triclinic KAgCdSeS (P-1, No. 2) / DD-r²SCANH / calculated smallest direct gap: 3.847 eV
tetragonal ordered K2Se0.5Te0.5 (P4/mmm, No. 123) / GW (G0W0 from r²SCAN) / calculated smallest direct gap: 3.824 eV
tetragonal gallium aluminum arsenide (Ga2AlAs3) (I-4m2, No. 119), under biaxial strain of +1% in the (001) plane / PBEsol+D3(BJ) / calculated smallest direct gap: 0.855 eV
Na2YSbTe4 (P2/m), on the lattice of Na2LaSbTe4 / r²SCAN+D3(BJ)-ATM / calculated smallest direct gap: 1.349 eV
pyrochlore Sc2Si2O7, at 2 GPa / DD-r²SCANH / calculated smallest direct gap: 6.869 eV
monoclinic K2CdBr2Cl2 (C2/m, No. 12) / DD-r²SCANH / calculated smallest direct gap: 6.601 eV
tetragonal rubidium magnesium antimonide (RbMgSb) (P4/nmm, No. 129) / HSE12 / calculated smallest direct gap: 1.887 eV
trigonal silver aluminum sulfide (AgAlS2) (P3m1, No. 156) / HSE06 / calculated smallest direct gap: 3.143 eV; vs measured: AgAlS2 (I-42d): band gap = 3.19 eV (single crystal, 300 K, thermoreflectance)
hexagonal calcium oxide (CaO) (P63mc, No. 186) / r²SCAN+rVV10 / calculated smallest direct gap: 3.646 eV; vs measured: CaO (phase not stated): smallest direct gap = 6.93 eV (85 K, from exciton states)
FeSi-type RuSi, under biaxial strain of -3% in the (111) plane / PBE0 (remark: doubtful) / calculated smallest direct gap: 1.334 eV; vs measured: unstrained RuSi (P213): band gap = 0.31 eV (activated resistivity)
tetragonal ordered Rb0.5K0.5LiSe (P4mm, No. 99) / HSE06 / calculated smallest direct gap: 3.429 eV
tetragonal CaGeP2 (I-42d, No. 122) / HSE06 / calculated smallest direct gap: 2.332 eV